Q: What does LDA give for ordered Cd0.5Zn0.5Te (Cm) (remark: doubtful: it includes the strain energy of another functional's geometry)?
A: The ΔHf is -0.35 eV per atom.

Task: estimate the HSE06 result for Sr6SnPbNF (F-43m).
Answer: volume per atom 28.8 Å3/atom

Task: estimate the PET-OMat-S+D3(BJ) (machine-learned potential) result for emplectite (CuBiS2) (-0.8% [001] uniaxial strain).
Answer: κl,avg (300 K) 2.810 W/(m K) and mean phonon thermal conductivity κph at room temperature, excluding phonon-isotope scattering 2.817 W/(m K)
Measurements on unstrained CuBiS2 (Pnma) find a thermal conductivity of 0.5 W/(m K) (300 K).

Task: estimate the HLE17 result for CdI2-type hafnium diselenide (-2.4% [11-20] uniaxial strain, lateral dimensions fixed).
Answer: calculated direct band gap 1.401 eV
When unstrained HfSe2 (1T, P-3m1) is measured, the smallest direct gap is 2.02 eV (reflectivity).

Task: estimate the HSE06 result for PtNi2Ge3 (P4/mmm).
Answer: calculated E_gap 0.00 eV

Q: What does r2SCAN+rVV10 give for tin telluride (Cmcm)?
A: The mean density of states in a window of roughly ±0.2 eV centred on EF is 0.145 states/eV per atom.

Task: estimate the PBEsol result for Mn2OsAl3 (P4/mmm).
Answer: bulk elastic modulus 168 GPa

Task: estimate the PBEsol result for Cr3WSb8 (P422) ((110) plane strained biaxially by -2.4%).
Answer: volume per atom 19.3 Å3/atom

Q: What does PBEsol give for Na2PbOTe (P4/mmm)?
A: The bulk elastic modulus is 48 GPa.

Task: estimate the HSE06 result for Ba2MgAu (Amm2).
Answer: volume per atom 39.8 Å3/atom

Q: What does rev-vdW-DF2 give for Ca2BiSb2 (Immm) ((100) plane strained biaxially by +1.2%)?
A: The lowest optical-branch frequency at the BZ center (negative for an imaginary mode) is 45.16 cm^-1.

Task: estimate the optB88-vdW result for Ra2SrSe3 (Immm).
Answer: calculated E_gap 2.12 eV